Simulation summary

## hexagonal magnesium diboride
revPBE results
remark: without LO-TO splitting
highest Γ-point phonon frequency: 681 cm-1

## CuAu-ordered GaInSb2 (P-4m2, No. 115), +2% uniaxial strain along [110]
PBE results
remark: without LO-TO splitting
highest Γ-point phonon frequency: 191 cm-1

## zinc-blende gallium(III) antimonide (F-43m, No. 216), -4.5% biaxial strain in the (111) plane
PBE results
remark: without LO-TO splitting
highest Γ-point phonon frequency: 231 cm-1
lab value: GaSb (F-43m): highest zone-centre phonon = 226 cm⁻¹ (by Raman scattering, on a bulk sample)

## tetragonal zirconium(IV) oxide, -1% uniaxial strain along [001]
CHGNet 0.3.0 (machine-learned potential) results
remark: without LO-TO splitting
highest Γ-point phonon frequency: 596 cm-1
lab value: unstrained ZrO2 (tetragonal, P42/nmc): highest zone-centre phonon = 648 cm⁻¹ (powder, Raman spectroscopy)

## TiHfS4 (P-3m1, No. 164), +2.4% uniaxial strain along [0001]
r2SCAN+rVV10 results
remark: without LO-TO splitting
highest Γ-point phonon frequency: 367 cm-1

## GaIrLi2 (F-43m, No. 216)
r2SCAN results
remark: without LO-TO splitting
highest Γ-point phonon frequency: 442 cm-1

## InSbSe2Te (R3m, No. 160), +2% biaxial strain in the (0001) plane
PBE+D3(BJ) results
remark: without LO-TO splitting
highest Γ-point phonon frequency: 176 cm-1

## gallium monoselenide, 2D sheet
MACE-MPA-0+D3(BJ) (machine-learned potential) results
remark: without LO-TO splitting
highest Γ-point phonon frequency: 289 cm-1